crystal & space group & case & functional & result & observed \\
\hline
MgZnO$_{2}$ & P3m1 & (11-20) slab & DFT (r2SCAN) & ionization potential 5.83 eV & - \\
BiGe$_{3}$Te$_{6}$ & P-1 & - & r²SCAN+rVV10 & bulk modulus B 25 GPa & - \\
Pt$_{6}$Cu$_{5}$In & C2/m & - & DFT (r2SCAN) & average volume per atom 14.2 A^3/atom & - \\
Ag3PS4 & Pmn21 & - & an optimally tuned hybrid with spin-orbit coupling & calculated E$_{g}$ 2.63 eV & band gap = 2.43 eV (powder, diffuse reflectance) \\
ZnBeS$_{2}$ & R3m & substitutional Ge on the S site & the study of a defect (r²SCAN, against HSE06's band edges) & E$_{f}$(defect) at E$_{F}$ = (E$_{V}$ + E$_{C}$)/2 for the most favorable chemical potentials 2.96 eV; defect formation energy at mid-gap on the lowest-energy site under the most favorable growth conditions 2.96 eV & - \\
LaSnBi & Cmcm & - & DFT-PBEsol & average volume per atom 30.1 A^3/atom & - \\
Mg$_{2}$InPN$_{4}$ & Pmn2$_{1}$ & - & DFT (r2SCAN) & ionisation energy of a hydrogen-like donor 56.2 meV; orbit radius of a donor electron in the hydrogenic model 14.0 Å; effective static dielectric constant seen by a point charge 9.1 & - \\
Pt$_{4}$Cu$_{3}$Ge & P4/mmm & - & DFT (r2SCAN) & average volume per atom 13.9 A^3/atom & - \\
Ta$_{7}$S$_{12}$ & C2/m & - & r²SCAN+rVV10 & E$_{exfol}$ 27.1 meV/Å²; exfoliation energy E$_{exf}$ (dispersion term omitted) 5.65 meV/Å² & - \\
Zr$_{2}$TcAl$_{3}$ & P6$_{3}$/mmc & - & DFT (r2SCAN) & mass density 5.75 g/cc; E$_{compound}$ − E$_{competing}$ phases -21 meV atom⁻¹; E$_{coh}$ 5.34 eV/atom; N(E$_{F}$) 0.54 per eV per atom & - \\
CrB-type YSi & Cmcm & interstitial Be & DFT (r2SCAN) & E$_{bind}$ (single Be interstitial) -2.40 eV; effective volume of one added beryllium atom 10.3 Å^3; change in total cell magnetisation on addition of one beryllium atom 0.73 μ_B & - \\
HoGeSi & Cmcm & - & DFT (LDA) & average volume per atom 19.1 A^3/atom & - \\
HfNbGaC & P-3m1 & (0001) slab, sites: 2 & RPA, on RPBE's structures & CO adsorption energy E$_{ads}$ calculated within the random-phase approximation (RPA) -2.36 eV & - \\
PdAsSe & P213 & - & DFT (r2SCAN) & modulus of rigidity 39 GPa; Young's modulus E 104 GPa & - \\
RbNa$_{8}$Ag$_{4}$ & I4/mmm & - & DFT (r2SCAN) & modulus of rigidity 7 GPa; Young's modulus E 18 GPa & - \\
K$_{2}$ZnGeO$_{4}$ & Pca2$_{1}$ & - & DFT (r2SCAN) & mass density 3.84 g/cc; E$_{compound}$ − E$_{competing}$ phases -24 meV atom⁻¹; E$_{coh}$ 4.18 eV/atom & - \\